DFT results

[r2SCAN] Hg₂MgTe₃ [Imm2, no. 44]: cell volume per atom = 34.9 Å^3/atom
[PBEsol] Ga₄GeBi₂Se [I4̄2m, no. 121]: cell volume per atom = 27.6 Å^3/atom
[HSE06] CuAl3 [Pm-3n]: cell volume per atom = 15.3 Å^3/atom
[PBEsol] tellurium dioxide (TeO₂) [C2, no. 5], -3% (100) biaxial strain (remark: doubtful: it relaxed to a cell whose proportions differ from the given one's by over 8%): cell volume per atom = 14.6 Å^3/atom; vs experimental value: unstrained TeO2 (P41212): volume 14.70 Å³/atom (diffraction)
[PET-MAD-S 1.6+D3(BJ) (machine-learned potential)] HfTiS4 [P-3m1], +3.6% biaxial strain in the (0001) plane: cell volume per atom = 21.9 Å^3/atom
[r2SCAN] Ta₄W₅ [P3̄m1, no. 164]: cell volume per atom = 16.7 Å^3/atom
[MACE-MPA-0 (machine-learned potential)] CaCdCu [P4/nmm, no. 129]: cell volume per atom = 23.5 Å^3/atom
[r2SCAN+D3(BJ)-ATM] In₃Ga₃Sb₂As₂P₂ [Cm, no. 8]: cell volume per atom = 26.2 Å^3/atom